Calculated properties

Compound  Symmetry  Case  Method  Result  expt.
CoRu2Sr3O9  P-1  -  PBE+U  cell parameter a 5.696 angstrom; lattice parameter b 5.701 angstrom; lattice constant c 13.67 angstrom  -
GeCSi2O8  P3  -  DFT-PBE  cell parameter a 4.811 angstrom; lattice constant c 8.429 angstrom; density 2.642 g/cm³; average nearest-neighbor distance 1.532 angstrom  -
NiKRbSb2  Cmcm  -  DFT-PBE  cell parameter a 7.490 angstrom; lattice parameter b 14.03 angstrom; lattice constant c 6.319 angstrom  -
MnSbS2Br  C2/m  ISPIN = 1  DFT-PBEsol  cell parameter a 12.27 angstrom; lattice parameter b 3.566 angstrom; lattice constant c 8.627 angstrom; density 5.648 g/cm³; average nearest-neighbor distance 2.363 angstrom  MnSbS2Br (C2/m): a = 12.669, b = 3.851, c = 9.585 Å (diffraction, on the paper's own axes)